DFT results

According to rSCAN, orthorhombic Fe3Ge2Mo3 (Pmmm) (uniaxial [100] strain of -4.5%) has a theoretical E_gap of 0.00 eV. At the HSE06@PBE level, a 2D form of ZnSeO4 (zinc selenate) shows a theoretical E_gap of 3.37 eV. At the HSE06@PBE level, monoclinic Ge4S2SeTe (Pm) (+2% biaxial (001) strain at constant perpendicular cell length) shows a theoretical E_gap of 1.27 eV. According to DFT-r2SCAN, tetragonal VO2 (vanadium(IV) oxide) (I4/mmm) ((100) plane strained biaxially by -1%) has a theoretical E_gap of 0.00 eV. As measured, unstrained VO2 (P21/c) has a band gap of 0.7 eV (300 K). According to PW91, trigonal CGe2PbSi2 (P3m1) has a theoretical E_gap of 0.00 eV. At the HSE06@PBE level, trigonal ordered Ge0.5Si0.5O2 (P3) (P3 ordering, 50% unlike pairs) shows a theoretical E_gap of 5.51 eV. At the PBE0@PBE level, rutile GeO2 (P42/mnm) (-2.4% uniaxial strain along [001]) shows a theoretical E_gap of 4.46 eV. Experimentally, unstrained GeO2 (rutile, P42/mnm) has a band gap of 4.68 eV (10 K, optical absorption). At the AM05 level, B6N5P (Cm) shows a theoretical E_gap of 1.27 eV.